Calculated properties

formula; symmetry; case; observed; method; remark; result
La2MgCa(110) surface; P4mm, tetragonal; 13.0 Å film; -; r²SCAN+SOC; doubtful: it includes the strain energy of another functional's geometry; surface energy 0.67 J/m²
Ge6SiC; P1; neutral Ge vacancy (site 6 of 6), 32-atom cell, from the pure elements; -; BEEF-vdW; doubtful: it includes the strain energy of another functional's geometry; formation energy 0.32 eV
ordered KO3I0.5Cl0.5; Pm, monoclinic; -; -; DFT-PBEsol; -; mean distance from Cl to its 3 nearest neighbours 1.501 Å
ordered Ge3.5Si2.5C; R3m, rhombohedral; tin on the germanium site (site 7 of 7), 1 in 21; -; GFN1-xTB (tight binding); -; density of states within about 0.4 eV of the Fermi level 0.115 states/eV per atom
SnPd14Zr; P4/mmm, tetragonal; neutral palladium vacancy defect (site 3 of 5), 32-atom cell; -; DFT (r2SCAN); -; "mean outward shift of the defect site's first shell of neighbours -0.025 Å; largest shift of a host atom 0.034 Å"
BaZn2Bi2; I4/mmm; -; -; hybrid DFT (HSE06); doubtful: it includes the strain energy of another functional's geometry; formation energy -0.46 eV per atom
Sn4Cu(100) surface; P4/nbm, tetragonal; 12.6 Å film; -; DFT (LDA); doubtful: this method may have relaxed the cell to another structure than the given one; surface energy 0.72 J/m²
CrLa2O6; C2/c, monoclinic; -; band gap 2.39 eV (powder, diffuse reflectance absorption edge); HISS+SOC; -; calculated smallest direct gap 4.036 eV